Computed values

With DFT (PBEsol), we obtain for TaPd2 in Cmcm (+0.8% biaxial strain in the (001) plane) (remark: without LO-TO splitting) a highest zone-center phonon frequency of 211 cm⁻¹.
With rVV10, we obtain for BiGa3Te6 in R3m (lattice fixed to that of BiSb3Te6) (remark: without LO-TO splitting) a highest zone-center phonon frequency of 148 cm⁻¹.
Calculations on HgZnSe2 in P-4m2 with DFT (PBEsol) (remark: without LO-TO splitting) yield a highest zone-center phonon frequency of 204 cm⁻¹.
With PET-MAD-S 1.6 (machine-learned potential), we obtain for Zr3AlC in Pm-3m (remark: without LO-TO splitting) a highest zone-center phonon frequency of 592 cm⁻¹.
With DFT (r2SCAN), we obtain for KCdIrH6 in F-43m (remark: without LO-TO splitting) a highest zone-center phonon frequency of 2079 cm⁻¹.
Calculations on Hg2Zn4S3Se3 in P3m1 with Stillinger-Weber (force field) (remark: without LO-TO splitting) yield a highest zone-center phonon frequency of 448 cm⁻¹.
Calculations on ZrAgAl in P-6m2 (ε_[0001] = +1.5%, uniaxial) with MACE-MPA-0 (machine-learned potential) (remark: without LO-TO splitting) yield a highest zone-center phonon frequency of 293 cm⁻¹.
With DFT (r2SCAN), we obtain for SrCaSe6 in P-4 (remark: without LO-TO splitting) a highest zone-center phonon frequency of 254 cm⁻¹.
Calculations on CdHgS2 in R3m with DFT (r2SCAN) (remark: without LO-TO splitting) yield a highest zone-center phonon frequency of 290 cm⁻¹.
Calculations on full-Heusler Ba2AuSb with PET-OMAD-S (machine-learned potential) (remark: without LO-TO splitting) yield a highest zone-center phonon frequency of 100 cm⁻¹.
Calculations on ZrIr2Pd in P4/mmm with DFT (PBEsol) (remark: without LO-TO splitting) yield a highest zone-center phonon frequency of 217 cm⁻¹.
Calculations on B1 lead sulphide (ε_[110] = -1.5%, uniaxial) with DFT (LDA) (remark: without LO-TO splitting) yield a highest zone-center phonon frequency of 103 cm⁻¹. Experimentally, unstrained PbS (Fm-3m) has a highest zone-centre phonon of 65 cm⁻¹ (at 300 K).
Calculations on TiGeO4 in I41/a with PBEsol+SOC (remark: without LO-TO splitting) yield a highest zone-center phonon frequency of 788 cm⁻¹.
Calculations on antiperovskite Sc3InN in Pm-3m (-2% uniaxial strain along [111]) with DFT (PBEsol) (remark: without LO-TO splitting) yield a highest zone-center phonon frequency of 501 cm⁻¹.
Calculations on GaBP2 in P-4m2 with PET-OMat-S (machine-learned potential) (remark: without LO-TO splitting) yield a highest zone-center phonon frequency of 662 cm⁻¹.
With hybrid DFT (HSE06), we obtain for CuGePTe in R3m (remark: without LO-TO splitting) a highest zone-center phonon frequency of 340 cm⁻¹.
With DFT (PBEsol), we obtain for BePbSb2 in I-42d (-1% biaxial strain in the (100) plane) (remark: without LO-TO splitting) a highest zone-center phonon frequency of 494 cm⁻¹.
With DFT (r2SCAN), we obtain for SnSi3 in P-4m2 (under 2 GPa) (remark: without LO-TO splitting) a highest zone-center phonon frequency of 474 cm⁻¹.
With PET-MAD-S 1.6 (machine-learned potential), we obtain for BAl3Sb4 in R3m (remark: without LO-TO splitting) a highest zone-center phonon frequency of 530 cm⁻¹.
Calculations on BeCuF4 in P21/c with DFT (PBEsol) (remark: without LO-TO splitting) yield a highest zone-center phonon frequency of 676 cm⁻¹.
Calculations on MgTeSe4 in P2/c with DFT (PBEsol) (remark: without LO-TO splitting) yield a highest zone-center phonon frequency of 270 cm⁻¹.
Calculations on Au3Zn in P4/mmm with PET-OMAD-S (machine-learned potential) (remark: without LO-TO splitting) yield a highest zone-center phonon frequency of 178 cm⁻¹.
With SevenNet-0+D3(BJ) (machine-learned potential), we obtain for Sr6SnPbNF in F-43m (remark: without LO-TO splitting) a highest zone-center phonon frequency of 338 cm⁻¹.
With PET-OMat-S (machine-learned potential), we obtain for TaNiAl2 in P4/mmm (remark: without LO-TO splitting) a highest zone-center phonon frequency of 347 cm⁻¹.
Calculations on WSi2C3 in Imm2 (uniaxial [001] strain of +1.5%, laterally clamped) with PET-OMat-S (machine-learned potential) (remark: without LO-TO splitting) yield a highest zone-center phonon frequency of 720 cm⁻¹.
With MACE-MPA-0 (machine-learned potential), we obtain for inverse perovskite Sr3SnO (ε_biax = -2.4% in the (001) plane) (remark: without LO-TO splitting) a highest zone-center phonon frequency of 255 cm⁻¹.
With DFT (r2SCAN), we obtain for ZnSnSb2 in I-42d (remark: without LO-TO splitting) a highest zone-center phonon frequency of 200 cm⁻¹.
Calculations on MgCuO2 in Cmme (-1.5% uniaxial strain along [010]) with SevenNet-0 (machine-learned potential) (remark: without LO-TO splitting) yield a highest zone-center phonon frequency of 517 cm⁻¹.
With hybrid DFT (HSE06), we obtain for NbIr3 in Pm-3m (remark: without LO-TO splitting) a highest zone-center phonon frequency of 180 cm⁻¹.
With DFT (PBEsol), we obtain for ZrAl in Cmcm (on the lattice of ZrSi) (remark: without LO-TO splitting) a highest zone-center phonon frequency of 472 cm⁻¹.
With DFT (r2SCAN), we obtain for beryllium telluride in P42/mnm (under 4 GPa) (remark: without LO-TO splitting) a highest zone-center phonon frequency of 538 cm⁻¹. In experiments on BeTe (F-43m), the highest zone-centre phonon is 461 cm⁻¹ (film, Raman scattering).
Calculations on r-boron nitride (under 3 GPa) with r2SCAN+rVV10 (remark: without LO-TO splitting) yield a highest zone-center phonon frequency of 1377 cm⁻¹. When BN (rhombohedral, ABC stacking, R3m) at ambient pressure is measured, the highest zone-centre phonon is 1366 cm⁻¹ (powder, Raman spectroscopy).